| Compound | Space group | System | Functional | Result | measured |
|---|---|---|---|---|---|
| MoNb | Pm$\bar{3}$m, cubic | - | PBEsol+DMFT | max. long-lived d moment (PM state) 0.022 μ_B; largest equal-time local magnetic moment of any d shell 1.750 μ_B; effective mass enhancement 1.093 | - |
| C$_4$H$_5$IN$_2$O | P$\bar{1}$, triclinic | -4.5% biaxial (010) strain at constant perpendicular cell length | r²SCAN+D3(BJ) | calculated bandgap 3.6 eV | - |
| ordered Mg$_{0.4}$Zn$_{0.6}$S$_{0.2}$Se$_{0.8}$ | R3m, rhombohedral | +1.5% biaxial strain parallel to (10$\bar{1}$0) | PET-MAD-S 1.6 (machine-learned potential) | strain energy 3.392 meV atom⁻¹; average in-plane stress (tensile positive) 1.511 GPa | - |
| CuNi$_2$Sn | Fm$\bar{3}$m, cubic | +4.5% shear, axes [110] and [001] | v2-sregTM | density of states N(E) averaged over approximately E$_F$ ± 0.2 eV 0.537 states/eV per atom; mean Fermi velocity ⟨v$_F$⟩ 6.206 10⁵ m/s | - |
| copper cadmium tin selenide (Cu$_2$CdSnSe$_4$) | C2, monoclinic | - | r²SCAN+rVV10 | calculated bandgap 0.0 eV | Cu2CdSnSe4 (stannite, I-42m): band gap 0.94 eV (direct) |
| TaSn2S6 | C2/m | - | r²SCAN+D3(BJ) | V/N 22 Å3/atom | - |
| borane trimethylamine complex (C$_3$H$_{12}$BN) | R3m, rhombohedral | external pressure of 3 GPa | HSE06+D3 | lattice constant a 8.330 Å; lattice constant c 5.520 Å; density ρ 1.095 g cm⁻³; mean NN distance 1.138 Å; mean distance d$_{avg}$ of the 3 nearest atoms from the B site 1.210 Å | - |
| gamma-lead tetragermanate | - | - | GGA-PBEsol | V/N 13 Å3/atom | volume 12.59 Å³/atom (diffraction) |
| SO2 | P42/mnm | - | HSE06+D3(BJ) | calculated bandgap 0.0 eV | - |
| YLuSi2 | Amm2 | - | HSEsol | calculated bandgap 0.0 eV | - |
| Co$_2$Hf$_2$Zn | Immm, orthorhombic | - | SOGGA | power reflection coefficient at 589 nm 58.41 %; n(589 nm) 3.409; optical constant k at λ = 589 nm 3.654; n(193 nm) 1.434; optical constant k at λ = 193 nm 2.271 | - |
| NbSiV$_2$ | Ama2, orthorhombic | - | r²SCAN | V/N 14 Å3/atom | - |